{"formula": "fluorite-type cobalt disilicide(1 1 0) slab", "sg": "No. 225", "case": "5.7 Å slab", "xc": "GGA-PBE", "computed energy band gap [eV]": 0.00}
{"formula": "ZrTiN2", "sg": "P4/mmm", "case": "(110) surface, 8.8 Å film", "xc": "GGA-PBE", "WF [eV]": 2.27}
{"formula": "MgAl2H8", "sg": "P-3m1", "xc": "PBE+D3(BJ)", "remark": "doubtful", "unit cell dimension c [Å]": 5.670, "experiment": "a = 5.199, c = 5.858 Å (powder X-ray diffraction)"}
{"formula": "NbTa2Sb", "sg": "No. 40", "xc": "WC", "remark": "doubtful: it includes the strain energy of another functional's geometry", "ΔE_mix vs. Pm-3n Nb3Sb and Pm-3n Ta3Sb [meV atom⁻¹]": 0.080}
{"formula": "Li3Tl2KI3Br3", "sg": "No. 8", "xc": "HSEsol", "remark": "doubtful: it includes the strain energy of another functional's geometry", "ΔE_mix vs. R3m TlLiIBr and R3m KLiIBr [meV atom⁻¹]": -0.846}
{"formula": "Ti2HfBa3O9", "sg": "No. 164", "xc": "WC", "remark": "doubtful", "m_h* (harmonic average over directions) [m0]": 1.126}
{"formula": "CdYCsSe3", "sg": "No. 63", "case": "neutral cadmium vacancy, 36-site supercell, all Δμ = 0 relative to the elemental phases", "xc": "WC", "remark": "doubtful: it includes the strain energy of another functional's geometry", "energy of formation [eV]": 2.98}
{"formula": "Sr2AgAuBi2", "sg": "P-6m2", "xc": "GGA-PBE", "remark": "doubtful", "VRH shear modulus G [GPa]": 11.13, "Young's modulus (Voigt–Reuss–Hill average) [GPa]": 30.37, "stiffness matrix element C11 [GPa]": 75.23, "stiffness matrix element C12 [GPa]": 64.92, "stiffness matrix element C13 [GPa]": 14.88, "stiffness matrix element C33 [GPa]": 40.95}
{"formula": "CuP2 (copper diphosphide)", "sg": "No. 14", "case": "neutral phosphorus vacancy (5-fold site), 24-atom host supercell, P-rich regime", "xc": "GGA-PBE", "energy of formation [eV]": 2.06}
{"formula": "HfSSe", "sg": "No. 11", "case": "2D sheet, 1L nanosheet", "xc": "HSE06@PBE", "ionisation energy [eV]": 6.33}
{"formula": "ordered In0.4Ga0.6P", "sg": "No. 8", "xc": "GGA-PBE", "lowest optical phonon frequency at Γ (imaginary shown as negative) [1/cm]": 62.02}
{"formula": "MnCoBa2O5", "sg": "No. 123", "xc": "LDA+U", "net magnetization [μB/atom]": 0.82}
{"formula": "3C-carborundum", "xc": "GGA-PBEsol", "highest Γ-point phonon frequency of the simulation cell [1/cm]": 812.2}
{"formula": "Al2GaIn2P5(0 1 0) slab", "sg": "No. 8", "case": "4.0 Å slab", "xc": "GGA-PBE", "ionisation energy [eV]": 5.68}
{"formula": "GaIn2P2As(0 1 0) slab", "sg": "No. 44", "case": "18.4 Å slab", "xc": "GGA-PBEsol", "ionisation energy [eV]": 4.97}
{"formula": "B11 AgTi(1 0 0) slab", "sg": "No. 129", "case": "7.2 Å slab", "xc": "r²SCAN", "WF [eV]": 3.53}
{"formula": "KYF4", "case": "(11-20) film, about 8 Å thick (on the ordered crystal's own axes), with Cs for the outermost K", "xc": "HSE06@PBE", "computed minimum direct band gap [eV]": 8.376}
{"formula": "scheelite-type calcium molybdenum oxide(0 0 1) slab", "sg": "No. 88", "case": "5.8 Å slab", "xc": "MS2", "electron affinity (EA) [eV]": 3.81}
{"formula": "Al3Ag", "sg": "No. 12", "xc": "GGA-PBE", "DOS near E_F (about ±0.2 eV) [states/eV per atom]": 0.320}
{"formula": "TiSSe", "case": "Br substituting for Se in a sheet, 8.33% Br", "xc": "GGA-PBE", "DOS near E_F (about ±0.4 eV) [states/eV per atom]": 0.275}
{"formula": "Al2Li3Pd3", "sg": "No. 25", "xc": "GGA-PBE", "DOS near E_F (about ±0.4 eV) [states/eV per atom]": 0.401}
{"formula": "Fe2CaPAs", "sg": "No. 107", "xc": "r²SCAN", "remark": "doubtful: it includes the strain energy of another functional's geometry", "E_f [eV/atom]": -0.54}
{"formula": "ordered MnSi0.5Ge0.5(0 0 1) slab", "sg": "No. 4", "case": "13.8 Å slab", "xc": "GGA-PBE", "net magnetization [μB/atom]": 0.74}
{"formula": "PtLi", "sg": "No. 187", "xc": "GGA-PBEsol", "DOS near E_F (about ±0.2 eV) [states/eV per atom]": 0.312, "average v_F [10⁵ m/s]": 8.530}